CMoRe in No. 186 was studied in r²SCAN, where its formation energy from the elements equals 0.01 eV per atom. Within r²SCAN+U+rVV10, CuO<sub>3</sub>Ta in No. 14 (without spin polarization) is found to have a formation energy from the elements of -2.36 eV per atom. Within r²SCAN+rVV10, W8Mo5Te26 in Ama2 is found to have a formation energy from the elements of -0.15 eV per atom. Sc6Cu23 in Fm-3m was studied in r²SCAN, where its formation energy from the elements equals -0.18 eV per atom. B<sub>4</sub>Ga<sub>3</sub>O<sub>12</sub>Tl in No. 155 was studied in r²SCAN+rVV10, where its formation energy from the elements equals -2.23 eV per atom. Lu<sub>2</sub>S<sub>4</sub>Sr in No. 63 was studied in r²SCAN+rVV10, where its formation energy from the elements equals -2.42 eV per atom. Within r²SCAN+U, AlFeGe<sub>2</sub>O<sub>7</sub> in No. 2 is found to have a formation energy from the elements of -2.17 eV per atom. Within r²SCAN, Al<sub>6</sub>Cu<sub>7</sub>Ni in No. 166 is found to have a formation energy from the elements of -0.29 eV per atom. Within r²SCAN, CoH<sub>2</sub>Th in No. 194 is found to have a formation energy from the elements of -0.24 eV per atom. Within r²SCAN, Ni<sub>7</sub>Pt<sub>2</sub> in No. 12 is found to have a formation energy from the elements of -0.07 eV per atom. Nb5GaGe3 in P63/mcm was studied in r²SCAN, where its formation energy from the elements equals -0.48 eV per atom. Within r²SCAN, BO<sub>3</sub>Tl in No. 167 is found to have a formation energy from the elements of -1.70 eV per atom. Na<sub>2</sub>O<sub>3</sub>Ti in No. 36 was studied in PBEsol, where its formation energy from the elements equals -2.45 eV per atom. In experiments on Na2O3Ti (phase not stated), the formation enthalpy is -1591.2 kJ/mol (298 K). Within r²SCAN+U, AlMg<sub>8</sub>O<sub>32</sub>V<sub>15</sub> in No. 166 is found to have a formation energy from the elements of -2.74 eV per atom. Within r²SCAN, BaHf<sub>2</sub>S<sub>4</sub> in No. 11 is found to have a formation energy from the elements of -1.96 eV per atom. Within r²SCAN, Al<sub>4</sub>MnNi<sub>3</sub> in No. 65 is found to have a formation energy from the elements of -0.55 eV per atom. NaYBi2MgI12 in P312 was studied in r²SCAN, where its formation energy from the elements equals -1.03 eV per atom. Within r²SCAN, BeAl2SnN4 in I-42m is found to have a formation energy from the elements of -1.01 eV per atom. MgNb<sub>2</sub>O<sub>6</sub> (magnesium niobate) in No. 5 was studied in PBEsol, where its formation energy from the elements equals -2.73 eV per atom. Experimentally, MgNb2O6 (Pbcn) has a formation enthalpy of -2576 kJ/mol, or -2.966 eV/atom (powder, DSC heat of reaction of MgO with Nb2O5). Within r²SCAN, BaO<sub>7</sub>Sn<sub>2</sub>Sr<sub>2</sub> in No. 136 is found to have a formation energy from the elements of -2.57 eV per atom. Within r²SCAN+rVV10, V2Mo2O11 in P21/m is found to have a formation energy from the elements of -2.26 eV per atom. Ba<sub>2</sub>Pt<sub>8</sub>Rb in No. 8 was studied in r²SCAN, where its formation energy from the elements equals -0.54 eV per atom. Ta18N29 in Cm (no spin) was studied in r²SCAN, where its formation energy from the elements equals -1.24 eV per atom. AlO<sub>6</sub>Y<sub>3</sub> in No. 62 was studied in HSE06, where its formation energy from the elements equals -3.55 eV per atom.